Computed values

| crystal | space group | measured | theory | calculated band gap [eV] |
|---|---|---|---|---|
| BaHKO2 | Cmcm, orthorhombic | - | HSE06 | 3.8 |
| CdF2 | P42/mnm | CdF2 (Fm-3m): optical gap 8.0 eV (reflection spectroscopy) | an optimally tuned hybrid with spin-orbit coupling | 7.6 |
| Ba4H6Lu3NaO6 | P21/c, monoclinic | - | r²SCAN | 3.0 |
| Ba8Cr7F48Th | R-3, rhombohedral | - | HSE06 | 3.0 |
| AlLuO3 | Pnma, orthorhombic | - | PBE0 | 8.5 |
| InGaSb2 | Pna21 | Ga0.5In0.5Sb (alloy, F-43m): band gap 0.34 eV | r²SCAN+rVV10 | 0.3 |
| BaPtO3 | Pm-3m | - | HSE06 | 0.0 |
| AsCuIn2Te2 | I-4m2, tetragonal | - | r²SCAN+rVV10 | 0.1 |
| Gd8O19Ti4 | P-1, triclinic | - | HSE06 | 2.0 |
| HfO3Pb | P21/c, monoclinic | HfO3Pb (perovskite, Pbam): band gap 3.4 eV (optical measurement) | HSE06 | 3.7 |
| LaO4Ta | P2/c, monoclinic | - | r²SCAN | 4.4 |
| CuKLiO4P | P21212, orthorhombic | - | HSE06 | 4.2 |